First-principles data

Ag3Cu2In (space group P-6m2, hexagonal), under biaxial strain of +1.5% in the (0001) plane
functional: PBE
volume: 17.3 Å³ per atom

rutile titanium(IV) oxide, under uniaxial strain of -2.4% in the [001] direction
functional: PBE+D3(BJ)-ATM
volume: 10.4 Å³ per atom
expt.: unstrained TiO2 (P42/mnm): volume = 10.41 Å³/atom (diffraction)

K2ZrMoS6 (space group P4/mmm, tetragonal), pressure: 6 GPa
functional: PBE
volume: 22.1 Å³ per atom

hcp lanthanum metal, hcp (A3) input geometry
functional: PBEsol
volume: 34.5 Å³ per atom
expt.: La (Fm-3m): volume = 37.30 Å³/atom (diffraction)

YGa3O6 (space group R3, rhombohedral), under biaxial strain of -1% in the (0001) plane
functional: GFN1-xTB (tight binding)
volume: 9.7 Å³ per atom

PdSe (palladium monoselenide) (space group P42/m, tetragonal), under biaxial strain of +3% in the (001) plane
functional: PET-OMAD-S (machine-learned potential)
volume: 20.0 Å³ per atom
expt.: unstrained PdSe (P42/mbc): volume = 19.50 Å³/atom (153 K, diffraction)

B2 ruthenium monoaluminide
functional: PBE
volume: 13.5 Å³ per atom
expt.: volume = 13.39 Å³/atom (diffraction)

NiCuAl2 (space group P4/mmm, tetragonal)
functional: SevenNet-0 (machine-learned potential)
remark: doubtful: it relaxed to a cell whose proportions differ from the given one's by over 8%
volume: 12.8 Å³ per atom

NiSi2 (space group Fm-3m)
functional: PBEsol
volume: 13.0 Å³ per atom
expt.: volume = 13.17 Å³/atom (diffraction)

In3GaS4 (space group P3m1)
functional: PBE+D3(BJ)
volume: 25.1 Å³ per atom

InGaSb2 (space group Cm)
functional: MACE-MPA-0 (machine-learned potential)
volume: 32.8 Å³ per atom

rock-salt ZrN (space group Fm-3m)
functional: PBEsol
volume: 11.9 Å³ per atom
expt.: volume = 11.99 Å³/atom (diffraction)

V2H (divanadium hydride) (space group C2/m, monoclinic), under biaxial strain of -1.5% in the (001) plane
functional: PBE
volume: 9.6 Å³ per atom

BaPd2P2 (space group I4/mmm, tetragonal), initialized in the C2/m phase
functional: PBEsol
volume: 18.7 Å³ per atom

WMo3S6Se2 (space group P3m1)
functional: PBE+D3(BJ)
volume: 17.9 Å³ per atom

MgHgW2O8 (space group P2, monoclinic)
functional: PBE
volume: 12.5 Å³ per atom

GaAlO3 (space group R3c, rhombohedral), under biaxial strain of +0.5% in the (0001) plane
functional: PET-MAD-S 1.6 (machine-learned potential)
volume: 9.1 Å³ per atom

AlTaO4 (aluminum orthotantalate) (space group Cmc21, orthorhombic), pressure: 10 GPa
functional: SevenNet-0 (machine-learned potential)
volume: 11.3 Å³ per atom
expt.: AlTaO4 (C2/m) at ambient pressure: volume = 11.73 Å³/atom (diffraction)

NiPS3 (space group C2/m), -1% biaxial strain in the (001) plane
functional: LDA
volume: 16.7 Å³ per atom

GaScBN3 (space group P3m1, trigonal)
functional: SevenNet-l3i5 (machine-learned potential)
volume: 10.8 Å³ per atom

Ir2Pd (space group I4/mmm, tetragonal), under biaxial strain of -1.6% in the (001) plane
functional: SCAN
volume: 13.8 Å³ per atom

Y2NBr3 (space group Ibam, orthorhombic), pressure: 1.5 GPa
functional: PBEsol
volume: 22.9 Å³ per atom

TiTa2W3 (space group P2/m, monoclinic), under biaxial strain of -1.2% in the (100) plane
functional: optB88-vdW
volume: 16.6 Å³ per atom

W2Mo2Se3Te5 (space group Pm, monoclinic), under uniaxial strain of +1% in the [010] direction
functional: rev-vdW-DF2
volume: 24.8 Å³ per atom

ScTlS2 (space group P63/mmc), +2% biaxial strain in the (10-10) plane
functional: PBEsol
volume: 22.8 Å³ per atom

wurtzite CdSe (space group P63mc), +2% uniaxial strain along [0001]
functional: rev-vdW-DF2
volume: 30.0 Å³ per atom
expt.: unstrained CdSe (P63mc): volume = 28.05 Å³/atom (diffraction)

B1 indium mononitride
functional: PBEsol
remark: doubtful
volume: 12.5 Å³ per atom
expt.: InN (P63mc): volume = 15.39 Å³/atom (diffraction)

L12 AlPt3
functional: AM05
volume: 14.4 Å³ per atom

RbVF3 (space group P63/mmc, hexagonal)
functional: PBE
volume: 18.1 Å³ per atom
expt.: RbVF3 (Pm-3m): volume = 14.63 Å³/atom (diffraction)

CdSnO3 (cadmium metastannate) (space group C2/m, monoclinic), under biaxial strain of -3% in the (001) plane
functional: PET-OMAD-S (machine-learned potential)
volume: 12.7 Å³ per atom

Rb4NiCr2O6 (space group C2/m, monoclinic)
functional: PBE+U
volume: 19.8 Å³ per atom

3C-carborundum (space group F-43m, cubic), under biaxial strain of -3% in the (110) plane
functional: PET-OMat-S (machine-learned potential)
volume: 10.0 Å³ per atom
expt.: unstrained SiC (F-43m): volume = 10.35 Å³/atom (diffraction)